Simulation summary

| Crystal | Space group | expt. | Functional | Remark | Longitudinal sound velocity vl (polycrystalline) [km s⁻¹] | Isotropic aggregate VS [km s⁻¹] | Debye temperature derived from elastic moduli [K] |
|---|---|---|---|---|---|---|---|
| Ge-I | - | longitudinal speed of sound = 5.41 km/s, transverse speed of sound = 3.26 km/s, Debye temperature = 374 K (diamond, 300 K) | WC | doubtful: the k-mesh, or the interpolation on it, may be too coarse | 4.883 | 2.796 | 322.9 |
| ZnScGaO4 | Imma | - | DFT (PBE) | - | 7.019 | 3.741 | 551.5 |
| Zn3CdO4 | P-43m | - | DFT (PBE) | - | 5.287 | 2.379 | 336.8 |
| MnCo | P4/mmm | - | DFT (PBEsol) | - | 7.523 | 4.430 | 675.8 |
| cubic BaSnO3 | Pm-3m | longitudinal speed of sound = 6.373 km/s (polycrystal, 95% dense, ultrasonic pulse-echo), transverse speed of sound = 3.814 km/s (polycrystal, 95% dense, ultrasonic pulse-echo), Debye temperature = 522 K (cubic, ceramic, from elastic constants, about 95% dense, ultrasonic pulse-echo) | PET-OMAD-S+D3(BJ) (machine-learned potential) | - | 6.316 | 3.706 | 510.4 |
| Al4As3P | P-43m | - | GFN1-xTB (tight binding) | - | 5.580 | 2.948 | 352.6 |
| TlInTe5 | I-4 | - | DFT (PBEsol) | - | 2.390 | 1.445 | 148.0 |
| ZnO | F-43m | ZnO (P63mc): transverse speed of sound = 2945 m/s (single crystal, thickness shear mode); ZnO (hexagonal, point group 6mm, P63mc): longitudinal speed of sound = 6400 m/s (single crystal, extensional mode); ZnO (wurtzite, P63mc): Debye temperature = 416 K (extrapolated to 0 K) | DFT (r2SCAN) | - | 5.979 | 2.677 | 394.9 |